Q: What does DFT (r2SCAN) give for intermetallic Mo3Cr [P4/nmm]?
A: The bulk modulus is 205 GPa.

Task: estimate the DFT (r2SCAN) result for γ-Ge3N4 [Fd-3m].
Answer: bulk modulus 247 GPa
Measurements on Ge3N4 (Fd-3m) find a bulk modulus of 296 GPa (γ).

Task: estimate the r2SCAN+rVV10 result for senarmontite (Sb2O3).
Answer: bulk modulus 25 GPa
Experimentally, it has a bulk modulus of 20 GPa (powder, X-ray diffraction in a diamond anvil cell).

Q: What does r2SCAN+rVV10 give for CsCe(BO3)F2 [P-1]?
A: The bulk modulus is 32 GPa.

Task: estimate the DFT (r2SCAN) result for intermetallic Ti5VCrBi [R3m].
Answer: bulk modulus 103 GPa

Q: What does DFT (r2SCAN) give for VFe2B4 (vanadium iron boride) [Immm]?
A: The bulk modulus is 245 GPa.

Task: estimate the DFT (r2SCAN) result for intermetallic MoMnRu6 [P-6m2].
Answer: bulk modulus 278 GPa

Q: What does r2SCAN+U give for Cr4Ti5Si3O20 [C2]?
A: The bulk modulus is 162 GPa.

Q: What does DFT (r2SCAN) give for Ti6CN [P-31c]?
A: The bulk modulus is 159 GPa.

Task: estimate the DFT (r2SCAN) result for TcMnOs6 [P-6m2].
Answer: bulk modulus 359 GPa

Task: estimate the DFT (r2SCAN) result for MnTiN (manganese titanium nitride) [P4/nmm].
Answer: bulk modulus 149 GPa

Task: estimate the DFT (r2SCAN) result for MgBeH4 (magnesium beryllium hydride) [I41/a].
Answer: bulk modulus 57 GPa

Task: estimate the r2SCAN+U result for Gd2FeCrO6 double perovskite.
Answer: bulk modulus 197 GPa

Q: What does DFT (r2SCAN) give for Na2Sr9Ni4O18 [P321]?
A: The bulk modulus is 108 GPa.

Q: What does r2SCAN+U give for MgNi2O4 (magnesium nickel oxide) [Imma]?
A: The bulk modulus is 152 GPa.

Task: estimate the DFT (r2SCAN) result for MgMn2GaGe2 (magnesium manganese gallium germanide) [P4mm].
Answer: bulk modulus 68 GPa

Q: What does DFT (r2SCAN) give for MnV2S3 (manganese vanadium sulfide) [R-3c]?
A: The bulk modulus is 90 GPa.

Q: What does DFT (r2SCAN) give for Pt2CrTe2 (platinum chromium telluride) [R3m]?
A: The bulk modulus is 35 GPa.

Q: What does DFT (r2SCAN) give for CsHgF2 (cesium mercury fluoride) [P4/nmm]?
A: The bulk modulus is 22 GPa.

Q: What does DFT (r2SCAN) give for Li4Hf2TiS6 (lithium hafnium titanium sulfide) [P21/m]?
A: The bulk modulus is 64 GPa.

Q: What does DFT (r2SCAN) give for AlSnF7 [Imma]?
A: The bulk modulus is 38 GPa.

Q: What does r2SCAN+rVV10 give for CdTh5Se4 [R-3m]?
A: The bulk modulus is 96 GPa.

Task: estimate the DFT (r2SCAN) result for V3Zn2N (vanadium zinc nitride) [P4132].
Answer: bulk modulus 210 GPa

Q: What does r2SCAN+rVV10 give for Sr2ScO3Cl [C2/m]?
A: The bulk modulus is 85 GPa.

Task: estimate the r2SCAN+U result for Cu2TiO4 (copper titanium oxide) [Imma].
Answer: bulk modulus 172 GPa

Task: estimate the DFT (r2SCAN) result for double perovskite NaLa2RuO6.
Answer: bulk modulus 115 GPa

Q: What does r2SCAN+U+rVV10 give for Ba8CaCdSc2Ru2Mo2O24 [Pmm2]?
A: The bulk modulus is 147 GPa.

Task: estimate the DFT (r2SCAN) result for intermetallic Co3Ni4Pt [P-6m2].
Answer: bulk modulus 223 GPa

Task: estimate the r2SCAN+U result for LaCu3AlReTc2O12 [P-1].
Answer: bulk modulus 227 GPa

Task: estimate the r2SCAN+rVV10 result for Ge4As2S [R-3m].
Answer: bulk modulus 65 GPa

Q: What does DFT (r2SCAN) give for BaZr(BO3)2 [R-3c]?
A: The bulk modulus is 98 GPa.

Q: What does DFT (r2SCAN) give for BiMoO4 (bismuth molybdenum oxide) [C2/c]?
A: The bulk modulus is 100 GPa.